Simulation summary

O₆Pb₂SnZr [Fm3̄m] (P = 2.5 GPa) was studied in HSE06@PBE, where its computed Eg^dir equals 3.675 eV.
In experiments on CrN (Fm-3m), the volume is 8.92 Å³/atom (diffraction). Within GGA-PBE, cubic CrN (remark: not the ground state; doubtful) is found to have a mean atomic volume of 9.1 Å³/atom.
CoNiCu [Cm] was studied in r²SCAN, where its net spin moment equals 0.83 μB/atom.
Within LDA, MgZn2O3 [C2/m] (+0.8% uniaxial strain along [100]) is found to have a mean atomic volume of 9.4 Å³/atom.
In the lab, unstrained ZrN (Fm-3m) shows a volume of 11.99 Å³/atom (diffraction). Within GGA-PBEsol, rock-salt ZrN [Fm-3m] (+2% uniaxial strain along [110]) is found to have a mean atomic volume of 11.8 Å³/atom.
Within GGA-PBEsol, Pd4GeSi3 [R3] is found to have a mass per unit volume of 8.417 g/cm^3, an average nearest-neighbour interatomic distance of 2.546 Å, a length of lattice vector a of 6.793 Å, a c-axis lattice parameter of 8.628 Å and a ⟨dNN⟩ (Pd site, 13-fold coordination) of 2.791 Å.
AuLa₄LiO₈ [Cmmm] was studied in r²SCAN+D3(BJ), where its effective mass of electrons equals 1.32 m_e.
Cd₂Hg₃Te₆Zn [P3m1] (P3m1 ordered phase, 10% dissimilar pairs) was studied in GGA-PBEsol, where its heat of formation equals -0.25 eV per atom.
Within rigid-ion Morse (force field), ordered Sn₀.₅Si₀.₅O₂ [Cmmm] is found to have a mean atomic volume of 10.1 Å³/atom.
Al2SbBr [Cm] (on the lattice of Ga2SbBr) was studied in PBE+D3(BJ), where its average nearest-neighbour interatomic distance equals 2.598 Å and its first-shell ⟨d⟩ at the Al site equals 2.659 Å.
InMn₂O₆Sc [P3̄m1] (without spin polarization) was studied in r²SCAN, where its electronic DOS in a window of about ±0.2 eV centered on the Fermi energy equals 0.642 states/eV per atom.
Within PET-OMat-S (machine-learned potential), CaMg₄Y [P6̄m2] (-1.6% biaxial strain parallel to (0001)) is found to have a mean atomic volume of 26.4 Å³/atom.
Within GGA-PBEsol, WTiSi2 [Pmc21] (+1.5% uniaxial strain along [010]) is found to have an electronic DOS in a window of about ±0.2 eV centered on the Fermi energy of 0.701 states/eV per atom, an E_strain of 3.456 meV atom⁻¹ and a uniaxial normal stress (compression negative) of 5.258 GPa.
Li4NCl [R-3m] (-3% biaxial strain in the (0001) plane) was studied in GLLB-SC (remark: doubtful), where its directional harmonic mean hole mass ⟨1/mh*⟩⁻¹ equals 1.135 m_e.
Within GGA-PBE, Ge₂N₄Sn [Cc] is found to have an effective mass of electrons of 0.17 m_e.
Measurements on O3ScY (amorphous) find a static permittivity of 17 (film). Within GGA-PBE, O₃ScY [P3m1] is found to have an ε(0) of 24.5.
Within rev-vdW-DF2, C₃GeSi₄ [Amm2] is found to have a mean atomic volume of 12.8 Å³/atom.
Within LDA, ordered Sc₀.₅Al₀.₅N [Fd3̄m] is found to have a mean atomic volume of 9.5 Å³/atom.
Within rev-vdW-DF2, HfS₆Zr₂ [P3̄m1] (remark: without LO-TO splitting) is found to have a highest-frequency Γ mode without LO–TO splitting of 345 cm^-1.
BaCsI₃ [Pm3̄m] was studied in AM05, where its minimum optical phonon frequency ω_min at the Γ point (imaginary modes negative) equals -29.66 cm^-1.
GePdPt₇Si₇ [Pm] was studied in PET-MAD-S 1.6 (machine-learned potential), where its mean atomic volume equals 15.3 Å³/atom.
Within GFN1-xTB (tight binding), PbSi5N8 [Pm] is found to have a minimum optical phonon frequency ω_min at the Γ point (imaginary modes negative) of 70.35 cm^-1.
Experimentally, HfO4Si (amorphous) has a band gap of 6.0 eV. scheelite-type HfO₄Si [I4₁/a] was studied in RPBE, where its computed band gap equals 4.80 eV.
Co₅Pd₃ [C2/m] (-3% uniaxial deformation along [010]) was studied in vdW-DF-cx, where its net spin moment equals 1.21 μB/atom.